{"formula": "Co2Ge", "sg": "Pnma", "case": "+2% biaxial strain in the (010) plane", "xc": "PBEsol", "volume [Å³ per atom]": 11}
{"formula": "CaPbPt3O8", "sg": "R3m", "case": "uniaxially strained by -1.5% along [11-20]", "xc": "PET-OMat-S (machine-learned potential)", "volume [Å³ per atom]": 14}
{"formula": "TiSi2-type titanium digermanide", "case": "(001)-plane biaxial strain: -0.75%", "xc": "PET-OMat-S (machine-learned potential)", "volume [Å³ per atom]": 16, "lab value": "unstrained TiGe2 (Fddd): volume 15.97 Å³/atom (diffraction)"}
{"formula": "Ge7Si", "sg": "Pmm2", "case": "(100)-plane biaxial strain: +1.5%", "xc": "Tersoff (force field)", "volume [Å³ per atom]": 23}
{"formula": "Mg5SeTe4", "sg": "R3m", "xc": "PBE+D3", "volume [Å³ per atom]": 32}
{"formula": "Mg2InVO6", "sg": "Cc", "xc": "PBE", "volume [Å³ per atom]": 12}
{"formula": "HfSiO4 (hafnium orthosilicate)", "sg": "I-4m2", "xc": "PBE", "volume [Å³ per atom]": 11, "lab value": "HfSiO4 (I41/amd): volume 10.73 Å³/atom (diffraction)"}
{"formula": "Cr2CN", "sg": "R-3m", "case": "spins alternating (0001) planes", "xc": "PBE", "volume [Å³ per atom]": 9}
{"formula": "Bi2TeSe", "sg": "P3m1", "case": "uniaxially strained by +1% along [11-20]", "xc": "GFN1-xTB (tight binding)", "volume [Å³ per atom]": 29}
{"formula": "rock-salt SnTe", "sg": "Fm-3m", "case": "at 2 GPa", "xc": "PW91", "volume [Å³ per atom]": 31, "lab value": "SnTe (Fm-3m) at ambient pressure: volume 31.45 Å³/atom (diffraction)"}
{"formula": "Er3CrGe2", "sg": "Pnma", "xc": "PBE", "volume [Å³ per atom]": 22}
{"formula": "La2FeScO6", "sg": "P4/mmm", "xc": "PBE", "volume [Å³ per atom]": 12}
{"formula": "TiOSe", "sg": "F-43m", "xc": "PBEsol", "volume [Å³ per atom]": 15}
{"formula": "h-boron nitride", "xc": "LDA", "volume [Å³ per atom]": 9, "lab value": "volume 9.04 Å³/atom (diffraction)"}
{"formula": "gamma′-WCo3", "xc": "r²SCAN+rVV10", "volume [Å³ per atom]": 11, "lab value": "WCo3 (P63/mmc): volume 11.69 Å³/atom (diffraction)"}
{"formula": "Ru3Cu4Al3", "sg": "Pm", "xc": "r2SCAN", "volume [Å³ per atom]": 13}
{"formula": "PbSi2Ge3", "sg": "Cm", "xc": "r2SCAN", "volume [Å³ per atom]": 24}
{"formula": "ZrTiS4", "sg": "P-4m2", "case": "at p = 4 GPa", "xc": "PET-OMat-S (machine-learned potential)", "volume [Å³ per atom]": 19}
{"formula": "A15 Nb3Ga", "xc": "SevenNet-l3i5 (machine-learned potential)", "volume [Å³ per atom]": 18, "lab value": "volume 17.21 Å³/atom (diffraction)"}
{"formula": "Ga3AlAsSb3", "sg": "R3m", "xc": "PBEsol", "volume [Å³ per atom]": 27}
{"formula": "Sr2RhO4 (distrontium rhodate)", "sg": "I4/mmm", "xc": "PBE", "volume [Å³ per atom]": 14}
{"formula": "Hf2Zr3SiCN3", "sg": "Imm2", "xc": "PET-MAD-S 1.6 (machine-learned potential)", "volume [Å³ per atom]": 14}
{"formula": "CaZnO2", "sg": "Cmmm", "xc": "rigid-ion Morse (force field)", "volume [Å³ per atom]": 15}
{"formula": "CsCl-type cobalt aluminide", "xc": "EAM (force field)", "volume [Å³ per atom]": 13}
{"formula": "CdHgZn3Te5", "sg": "Cm", "case": "uniaxially strained by +2% along [001]", "xc": "PBE+D4", "volume [Å³ per atom]": 31}
{"formula": "Co3SeSi2S", "sg": "R3m", "xc": "PBEsol", "volume [Å³ per atom]": 13}
{"formula": "AlCl3 (aluminium chloride)", "sg": "C2/m", "case": "(001)-plane biaxial strain: -0.75%", "xc": "PBE+D3", "volume [Å³ per atom]": 23, "lab value": "unstrained AlCl3 (C2/m): volume 22.09 Å³/atom (diffraction)"}
{"formula": "Pb2ZrTiO6 (PZT 50/50)", "sg": "I4mm", "xc": "MACE-MPA-0 (machine-learned potential)", "volume [Å³ per atom]": 15}
{"formula": "LiGaNCl", "sg": "R3m", "xc": "PBE+D3(BJ)", "volume [Å³ per atom]": 13}
{"formula": "BaCaF2Cl2", "sg": "R-3m", "xc": "PBE", "volume [Å³ per atom]": 25}
{"formula": "Co3PtGeSi3", "sg": "R3", "xc": "PET-OMat-S (machine-learned potential)", "volume [Å³ per atom]": 12}
{"formula": "W5MoN6", "sg": "P-6m2", "xc": "MS2", "volume [Å³ per atom]": 10}